At the r²SCAN+rVV10 with independent particles and HSE06's gap level, Mg3W4Se8Br6 [P312] shows an electronic permittivity by independent particles of 7.24, a spread of the onset of absorption between polarisations of 1.31 eV, a limiting solar efficiency of a film 500 nm thick of 22.2 % and an absorption coefficient at 589 nm of 8.49 per μm.

At the DFT-r2SCAN level, LiTh2AlSi2 [P-6m2] shows a calculated band gap of 0.00 eV.

At the r²SCAN+rVV10 with independent particles and r²SCAN+rVV10's gap, where absorption reaches 1 per μm level, rhombohedral Ca2Cd2P2Te [R-3m] shows a photon energy at which absorption reaches 1 per μm of 1.61 eV.

At the DFT-r2SCAN level, scheelite ThGeO4 shows a volume of 12.8 Å³ per atom. In experiments on ThGeO4 (I41/amd), the volume is 14.24 Å³/atom (diffraction).

At the r²SCAN with the coupling to phonons level, hexagonal DyRh3B2 [P6/mmm] shows a Sommerfeld coefficient γ in r2SCAN of 8.86 mJ/(mol K²).

According to r²SCAN+rVV10, Zn2ZrO4 [R-3m] has a density of 5.94 g/cm³, an energy above competing phases of 153 meV/atom and a cohesive energy of 5.39 eV/atom.

According to r²SCAN+rVV10, rhombohedral Zn3Ge2Te5 [R3m] has a volume of 27.8 Å³ per atom.

According to DFT-r2SCAN, ScRu2Sn [Fm-3m] has a calculated band gap of 0.00 eV.